r²SCAN+rVV10 run on K2GeAs2 (Ibam, #72) finished: calculated E_g^dir = 1.17 eV
r²SCAN+rVV10 run on Au2I3Cl (P-1, #2), (-112) slab finished: γ_surf = 0.23 J m⁻²
DFT-r2SCAN run on K2SeO4 (potassium selenate) (Pnma, #62), (210) slab finished: γ_surf = 0.33 J m⁻²
DFT-r2SCAN run on TiCu2P (I4_1/amd, #141), (112) slab finished: E_vac − E_F = 4.29 eV
DFT-r2SCAN run on pyrochlore-type lanthanum zirconate finished: formation energy from the elements = -3.80 eV/atom; vs observed: formation enthalpy = -4102 kJ/mol (powder, 298 K, high-temperature oxide melt drop solution calorimetry)
DFT-r2SCAN run on MnRu3Ge8 (P4/mmm, #123) finished: calculated density = 8.01 g/cc, E_hull (compound itself excluded from the hull) = 138 meV atom⁻¹, cohesive energy per atom = 4.52 eV/atom, total density of states (TDOS) at E_F = 0.33 per eV per atom
DFT-r2SCAN run on Cs2HfS3 (Cmcm, #63) finished: net magnetization = 0.00 μ_B/atom
r²SCAN+rVV10 run on BaCa2N2 (P-3m1, #164) finished: volume per atom = 19.8 Å^3/atom
DFT-r2SCAN run on Al4As3P (P-43m, #215) finished: net magnetization = 0.00 μ_B/atom
PBEsol+DMFT at 600 K with a fixed double counting, paramagnetic run on Mn3InC (Pm-3m) finished: paramagnetic DMFT band gap = 0.0 eV, largest instantaneous local magnetic moment along one axis from DMFT = 3.22 μB, largest long-lived local moment along one axis in paramagnetic DMFT = 2.89 μB
DFT-r2SCAN run on Sc2Ni3Si4 (Cmce, #64), (111) slab, spin-paired calculation finished: γ_surf = 1.76 J m⁻²
AFQMC on cohesion (with the RPA's size correction) run on chalcopyrite ZGP finished: E_coh (AFQMC) = 3.379 eV/atom, correlation share of E_coh = 52 %